First-principles data

| Formula | Symmetry | Case | Method | Remark | Result | experiment |
|---|---|---|---|---|---|---|
| Ti₂Re₂S₃Te₅ | P3m1 | - | HSE06 | doubtful | highest spin moment of any atom 0.917 μB | - |
| CsKMoOF₅ | Imm2 | +2% biaxial strain in (010), no Poisson relaxation | HSE06 | - | highest spin moment of any atom 0.910 μB; energy relative to the unstrained structure 0.065 meV per atom; average in-plane stress (tensile positive) 0.333 GPa | - |
| Co2Ga2S5 | P63/mmc | - | HSE06 | - | highest spin moment of any atom 1.254 μB | - |
| Sr2HfNiO6 | P4/mmm | -0.75% biaxial strain in the (110) plane | PBEsol | - | highest spin moment of any atom 0.001 μB; energy relative to the unstrained structure 1.458 meV per atom; average in-plane stress (tensile positive) -2.402 GPa | - |
| Sr₂CuF₈ | C2/m | in the Ca₂CuF₈ lattice | r2SCAN | - | highest spin moment of any atom 0.602 μB | - |
| SrAgFeF₆ | P3̄1c | - | r2SCAN | - | highest spin moment of any atom 4.290 μB | - |
| LiCrTe₂ | R3̄m | - | HSE06 | - | highest spin moment of any atom 3.420 μB | LiCrTe2 (P-3m1): ordered moment = 2.36 μB (for Cr, 4 K, neutron powder diffraction) |
| C₁₄H₂₀CuF₁₂N₂O₂ | P2/c | - | rVV10 | - | highest spin moment of any atom 0.556 μB | - |